Simulation summary

Q: What does r2SCAN+rVV10 give for MgZnAs2 [P212121]?
A: The bulk modulus is 60 GPa.

Task: estimate the r2SCAN+rVV10 result for K5AuSe2 [I4/mcm].
Answer: volume 30.3 Å³ per atom

Q: What does r2SCAN+rVV10 give for B2AsP [Pca21]?
A: The density is 4.22 g/cm³, the energy above competing phases is 12 meV/atom and the cohesive energy is 5.10 eV/atom.

Task: estimate the r2SCAN meta-GGA result for ScNiB3 [P-6m2].
Answer: density 4.85 g/cm³, energy above competing phases 143 meV/atom, cohesive energy 5.96 eV/atom and states at Fermi level 0.35 per eV per atom

Q: What does r2SCAN meta-GGA give for the TiCu24Al7 (100) surface [Fm-3m]?
A: The work function is 4.41 eV.

Task: estimate the r2SCAN meta-GGA result for YCu4O8 [P-1].
Answer: shear modulus 38 GPa and Young's modulus 97 GPa

Task: estimate the the study of a defect (r2SCAN, against HSE06's band edges) result for Zn substituting for In in CsInS2 [C2/c].
Answer: defect's formation energy in mid-gap, under the growth that favours it 0.47 eV

Q: What does r2SCAN meta-GGA give for Zn16Sn8Si8BiP31 [P1]?
A: The density is 4.19 g/cm³, the energy above competing phases is 27 meV/atom and the cohesive energy is 3.34 eV/atom.

Task: estimate the HSE06 hybrid DFT result for Zn2GeSiAs4 [I-4].
Answer: calculated least direct gap 1.52 eV and calculated band gap with spin-orbit coupling 1.33 eV

Task: estimate the HSE06 hybrid DFT result for Ga2Ge2SeS [R3m].
Answer: calculated least direct gap 0.94 eV and calculated band gap with spin-orbit coupling 0.83 eV

Q: What does r2SCAN+rVV10 give for MgNi8Zn11Ge4 [P1]?
A: The energy of formation is -0.21 eV per atom.

Task: estimate the r2SCAN meta-GGA result for Fe2TcIn [P4/nmm].
Answer: volume 15.0 Å³ per atom

Task: estimate the r2SCAN meta-GGA result for Al2Si2Te7 [C2].
Answer: calculated band gap 1.30 eV

Task: estimate the r2SCAN+rVV10 result for K3NaSn2Se [Fd-3m].
Answer: net moment 0.00 μB per atom

Q: What does r2SCANh give for Zn2Sn2AsP3 [C2]?
A: The volume is 23.1 Å³ per atom.

Q: What does r2SCAN+D4 give for HAsO3 (arsenenic acid) [C2/c]?
A: The shear modulus is 37 GPa and the Young's modulus is 95 GPa.

Q: What does GGA-PBEsol give for Ti21N23 [P4/mmm]?
A: The density is 5.29 g/cm³, the energy above competing phases is 28 meV/atom and the states at Fermi level is 0.42 per eV per atom.

Task: estimate the r2SCAN meta-GGA result for the Hf3GeN2 (20-21) surface [P6_3/mmc].
Answer: surface energy 1.76 J/m²

Q: What does r2SCANh give for LiMg5Nb5O17(SO4) [Cc]?
A: The volume is 13.1 Å³ per atom.

Task: estimate the r2SCAN meta-GGA result for NaNbN2 [C2/c].
Answer: volume 12.1 Å³ per atom

Q: What does r2SCAN meta-GGA give for Nb3O7 [C2/m]?
A: The mean surface energy of the equilibrium shape is 0.83 J/m², the share of the equilibrium shape on its main form of face is 38 %, the flatness of the equilibrium shape is 1.27, the elongation of the equilibrium shape is 1.09, the sphericity of the equilibrium shape is 0.87 and the formation energy of a 5 nm particle is -2.763 eV per atom.

Q: What does r2SCAN+U give for Sr2ZnO3 [Immm]?
A: The volume is 14.9 Å³ per atom.

Task: estimate the r2SCAN meta-GGA result for SrSc8As4Se6 [P2/m].
Answer: calculated band gap 0.00 eV

Task: estimate the r2SCAN+rVV10 result for the Cu2MgI4 (01-13) surface [P-3m1].
Answer: surface energy 0.23 J/m²

Q: What does r2SCAN meta-GGA give for Hg2CdTeSeS [Cc]?
A: The net moment is 0.00 μB per atom.

Q: What does r2SCAN meta-GGA give for the (011) surface of Ta7WSi16 [F222]?
A: The surface energy is 2.24 J/m².

Q: What does HSE06+D3 give for BiPt2P7F24 [R3m]?
A: The energy of formation is -2.32 eV per atom.

As measured, LaNbO4 (monoclinic, C2/c) has a density of 5.906 g/cm³ (powder, X-ray density, XRD unit cell).
Q: What does r2SCAN+rVV10 give for scheelite lanthanum orthoniobate?
A: The density is 5.85 g/cm³ and the cohesive energy is 7.20 eV/atom.

Task: estimate the r2SCAN meta-GGA result for Ni4Zn2GaGe [P4/mmm].
Answer: bulk modulus 176 GPa

In experiments on TiHg (P4/mmm), the volume is 18.29 Å³/atom (diffraction).
Q: What does r2SCAN meta-GGA give for TiHg [P4/nmm] (no spin)?
A: The volume is 19.0 Å³ per atom.

Task: estimate the r2SCAN meta-GGA result for Hf3TiO2(AsO4)4 [Cm].
Answer: volume 13.6 Å³ per atom

Q: What does r2SCAN meta-GGA give for the Y3Ni2CuSi5S (001) surface [Pmmn] (ISPIN = 1)?
A: The surface energy is 0.36 J/m².